First-principles data

PBEsol gives Fe2O9SnSr3 [P-3m1] an elastic constant C13 of 69.19 GPa, an elastic constant C33 of 248.3 GPa, an elastic constant C44 of 82.99 GPa, a maximum site-projected spin moment of 2.883 μ_B, a polycrystalline Poisson's ratio ν (Hill average) of 0.231 and a polycrystalline longitudinal elastic wave velocity v_l of 6.352 km/s. SevenNet-0 (machine-learned potential) gives Sn at the Ge position in stannite copper cadmium germanium selenide [I-42m] (1 out of 8) an energy of substitution of -0.24 eV. LDA predicts that the (10-10) face of AgAl3Ge2Sc3 [P-62m] (11.7 Å thick film) has a density of states within about 0.2 eV of the Fermi energy of 0.542 states/eV per atom. PBEsol predicts that Ni at the Hg position in stannite Cu2HgSnTe4 (1 out of 4) has a calculated HOMO-LUMO gap of 0.000 eV. r2SCAN gives AsLaORh [P4/nmm] a volume of 18.2 A^3/atom. LDA gives Sr4CuPd3 [Pm] a density of states within about 0.4 eV of the Fermi energy of 0.538 states/eV per atom. r2SCAN predicts that a neutral vacant Se site (site 5 of 6) in Cd5Se6Zn [P3m1] (36-atom host supercell) has a mean radial displacement of the defect's first coordination shell (positive outward) of -0.367 Å and a maximum host-atom displacement of 0.589 Å. HISS predicts that PuH2 [Fm-3m] (remark: not the ground state) has a density of states within about 0.4 eV of the Fermi energy of 0.579 states/eV per atom, a spin polarization around the Fermi energy of 89.12 % and a maximum site-projected spin moment of 4.615 μ_B. LDA predicts that ZrSnSe4 [Imm2] has a density of states within about 0.2 eV of the Fermi energy of 0.337 states/eV per atom. r2SCAN predicts that a (110) film of Pb3SnSe4 (about 12 Å thick ({100} on the underlying cubic axes), with Ge for the outermost Sn) has an electron affinity of 3.29 eV. r2SCAN gives a neutral Ca vacancy in CaPt2Ga2 [P4/nmm] (30-atom cell, from the pure elements) an energy of formation of 3.37 eV. optPBE-vdW gives a neutral vacant Pd site in Pd2Rh5Ru [I4/mmm] (32-atom host supercell) a density of states within about 0.4 eV of the Fermi energy of 1.346 states/eV per atom. HISS gives a film with its surfaces parallel to the (100) planes of GeLaTa (ca. 8 Å thick, in the ordered crystal's own setting, outermost La sites occupied by Sc) a work function Φ of 4.33 eV. r2SCAN gives Ru at the Cu position in B2 CuPd [Pm-3m] (1 out of 16) an energy of substitution of 1.12 eV. r2SCAN gives a neutral Pd antisite on the Sn site in Cu2PdSn [Pmn2_1] (32-atom host supercell) a mean radial displacement of the defect's first coordination shell (positive outward) of -0.041 Å and a maximum host-atom displacement of 0.141 Å. PBEsol gives the (100) face of Mn3Pd7 [C2/m] (20.3 Å thick film) (remark: not the ground state) a nearest-neighbor distance averaged over all atoms of 2.640 Å, a separation of the film's two opposite outermost atomic planes of 18.81 Å and a separation of the closest pair of atoms of 2.580 Å. HSE06 gives S at the O position (3-fold site) in Cl4H2O2Rb2Se [Cmc2_1] (1 out of 8) (remark: doubtful: it includes the strain energy of another functional's geometry) an energy of substitution of 1.90 eV. optB88-vdW predicts that Al2PZr6 [P-62m] has a calculated band gap of 0.00 eV. PBEsol gives the (100) face of NiTi2 [I4/mmm] (13.4 Å thick film) a surface formation energy of 2.49 J/m2. SevenNet-l3i5 (machine-learned potential) predicts that a neutral Ge vacancy (4-fold site) in Y2Ir4GaGe3 [P-4m2] (30-atom cell, from the pure elements) has an energy of formation of 2.03 eV. r2SCAN predicts that Ga substituting for Au in Hf5Co2Au [I4/mcm] (1 in 4) has a lattice parameter along the a axis of 7.166 Å, a lattice constant c of 11.38 Å, an average of the 10 shortest interatomic distances from the doping site of 2.947 Å and a change in cell volume per atom of -0.219 %. M11 predicts that a neutral Te antisite on the Se site (site 1 of 3) in ordered WSe1.5Te0.5 [P-6m2] (36-atom host supercell) has a calculated largest E_g near the Fermi energy of 4.823 eV and a calculated HOMO-LUMO gap of 4.823 eV. HSE06 predicts that spinel mercury chromite has a calculated largest E_g near the Fermi energy of 2.451 eV, a calculated HOMO-LUMO gap of 2.451 eV and a maximum site-projected spin moment of 2.922 μ_B. As measured, it has an ordered moment of 1.74 μB (for Cr, assuming a single magnetic phase, at a low temperature, by neutron diffraction, on a polycrystal). HSE06 predicts that a neutral O vacancy in YbBi2O4I [P4/mmm] (32-atom cell) has a density of states within about 0.4 eV of the Fermi energy of 0.325 states/eV per atom.